{"compound": "Ti2VO4", "space_group": "C2/c", "method": "r²SCAN+U", "largest local moment [Bohr magnetons]": 2.12, "magnetic polarization J [T]": 0.00}
{"compound": "Zn₃Cd₄Mg₈CaS₁₆", "space_group": "I-4m2, #119", "method": "r²SCANh", "atomic volume [Å³/atom]": 23.1}
{"compound": "γ-tellurium dioxide", "space_group": "P2₁2₁2₁, #19", "method": "r²SCAN", "atomic volume [Å³/atom]": 15.8, "measured": "volume 15.23 Å³/atom (diffraction)"}
{"compound": "intermetallic RuCuBe₂", "space_group": "P4/mmm, #123", "system": "(210) facet", "method": "r²SCAN", "surface energy γ [J m⁻²]": 2.88}
{"compound": "La4Hf3O12", "space_group": "R-3", "method": "r²SCAN", "formation energy per atom [eV per atom]": -3.79}
{"compound": "D019 trititanium aluminide", "method": "r²SCAN", "elongation of the Wulff shape": 1.04, "flatness of the equilibrium crystal habit": 1, "dominant facet family's share of the equilibrium crystal shape (ECS) area [%]": 48.5, "area-weighted mean surface energy from the Wulff construction [J m⁻²]": 2.18, "5 nm particle formation energy [eV per atom]": -0.016, "sphericity Ψ of the equilibrium particle shape": 0.96}
{"compound": "zircon-type ZrSiO₄", "method": "evGW0", "calculated band gap [eV]": 7.65, "measured": "band gap 6.5 eV (body-centred tetragonal, approximate experimental value)"}
{"compound": "Zr₂NbSi₂ (zirconium niobium silicide)", "space_group": "P4/mbm, #127", "method": "r²SCAN", "formation energy per atom [eV per atom]": -0.91}
{"compound": "tantalum nitride", "space_group": "P-62m, #189", "method": "PBEsol", "formation energy per atom [eV per atom]": -1.35, "measured": "TaN (hexagonal): formation enthalpy -251 kJ/mol, or -1.3 eV/atom (298 K)"}
{"compound": "intermetallic HoGa₃", "space_group": "P6₃/mmc, #194", "method": "r²SCAN", "formation energy per atom [eV per atom]": -0.56}
{"compound": "ZrTiN₂ (zirconium titanium nitride)", "space_group": "R-3m, #166", "system": "dilute Co solute", "method": "PBEsol", "E_sol(Co) [eV]": 1.22, "solution energy of Co at the solubility limit [eV]": 1.22, "V(cell with one Co solute) − V(pristine cell) [Å3]": -4.5}
{"compound": "La₇Cu₁₆FeO₃₂ (lanthanum copper iron oxide)", "space_group": "C2, #5", "method": "r²SCANh", "crystal density [g/cm^3]": 6.51, "formation energy ΔEcp relative to the most competing phases [meV per atom]": 30}
{"compound": "K3BP2", "space_group": "C2/c", "method": "r²SCAN", "atomic volume [Å³/atom]": 29.0, "measured": "volume 29.20 Å³/atom (diffraction)"}
{"compound": "Sr₁₀MnRu₄O₂₀ (strontium manganese ruthenium oxide)", "space_group": "I4/mmm, #139", "method": "r²SCAN", "remark": "the magnetic order is undecided", "largest local moment [Bohr magnetons]": 2.70, "magnetic polarization J [T]": 0.00, "Fermi-level spin polarization magnitude [%]": 0.00, "min(E_non-FM) − EFM [meV per magnetic atom]": -1}
{"compound": "ThSbTe", "space_group": "P4/nmm", "method": "r²SCAN", "modulus of rigidity [GPa]": 35, "Young's modulus [GPa]": 90}
{"compound": "ErAuGe (erbium gold germanide)", "space_group": "P6₃mc, #186", "system": "(0001) facet", "method": "r²SCAN", "surface energy γ [J m⁻²]": 1.42}
{"compound": "CePdAs", "space_group": "P63/mmc", "method": "r²SCAN+rVV10", "crystal density [g/cm^3]": 8.29, "formation energy ΔEcp relative to the most competing phases [meV per atom]": -57, "cohesive energy [eV per atom]": 5.26, "density of states at the Fermi level [per eV per atom]": 0.16}
{"compound": "AuGaS2", "space_group": "P3m1", "method": "r²SCAN", "net spin moment [μB per atom]": 0.00}
{"compound": "intermetallic Ti₂Ni₃Ir₃", "space_group": "Pmmm, #47", "method": "r²SCAN", "compression modulus [GPa]": 256}
{"compound": "Ti2ReIn", "space_group": "Fm-3m", "method": "r²SCAN", "compression modulus [GPa]": 173}
{"compound": "Mn13Al4Sb2Si2O28", "space_group": "C2/m", "method": "r²SCAN+U", "crystal density [g/cm^3]": 4.56, "formation energy ΔEcp relative to the most competing phases [meV per atom]": -19}
{"compound": "Cu₂TiTe₃ (copper titanium telluride)", "space_group": "C2/m, #12", "system": "(40-1) facet", "method": "r²SCAN+rVV10", "surface energy γ [J m⁻²]": 0.39}
{"compound": "Ti₃SnO₈ (titanium tin oxide)", "space_group": "P2, #3", "system": "(10-1) facet", "method": "band alignment in G0W0 (on r²SCAN's bands)", "E_vac − E_VBM (G0W0, lowest-energy surface) [eV]": 9.47, "depth of the G0W0 conduction band minimum below the vacuum level at the most stable surface [eV]": 5.28}
{"compound": "MnPd₁₅Se₃₂ (manganese palladium selenide)", "space_group": "P-1, #2", "method": "r²SCAN", "remark": "the magnetic order is undecided", "largest local moment [Bohr magnetons]": 4.16, "magnetic polarization J [T]": 0.05, "min(E_non-FM) − EFM [meV per magnetic atom]": -1}
{"compound": "PdSc₈In₇F₄₈ (palladium scandium indium fluoride)", "space_group": "P-1, #2", "method": "HSE06", "calculated band gap [eV]": 2.91}
{"compound": "intermetallic SrYPd₂", "space_group": "P2₁/m, #11", "method": "r²SCAN+rVV10", "crystal density [g/cm^3]": 6.64, "formation energy ΔEcp relative to the most competing phases [meV per atom]": 7, "cohesive energy [eV per atom]": 4.54, "density of states at the Fermi level [per eV per atom]": 0.53}
{"compound": "CdZn4Se4S", "space_group": "Imm2", "method": "a fit to the RPA's screening (on r²SCAN's bands)", "reciprocal screening length [Å⁻¹]": 1.21}
{"compound": "lithium tetrafluoroantimonate", "space_group": "P2₁/c, #14", "method": "HSE06", "calculated band gap [eV]": 6.43}
{"compound": "TbWB4", "space_group": "Pbam", "method": "r²SCAN", "remark": "4f moments left out", "net spin moment [μB per atom]": 0.00}
{"compound": "BaAs₂S₄", "space_group": "P2₁/c, #14", "method": "r²SCAN+rVV10", "modulus of rigidity [GPa]": 16, "Young's modulus [GPa]": 40}
{"compound": "Sb₂TeSe₂", "space_group": "R-3m, #166", "method": "r²SCAN+rVV10", "modulus of rigidity [GPa]": 21, "Young's modulus [GPa]": 53}
{"compound": "GaCu₂BSe₄", "space_group": "I-4, #82", "method": "HSE06", "valence-band Nv*K* at the HSE06 level": 1.2, "HSE06 hole effective mass along the lightest direction [m₀]": 0.57, "HSE06 hole effective mass along the heaviest direction [m₀]": 0.77, "smallest HSE06-calculated vertical energy distance from the hole band to the next band near the VB edge [eV]": 0.07, "assured Nv*K* for holes (HSE06)": 1.2, "assured valence-band density of states effective mass at the HSE06 level [m₀]": 0.78}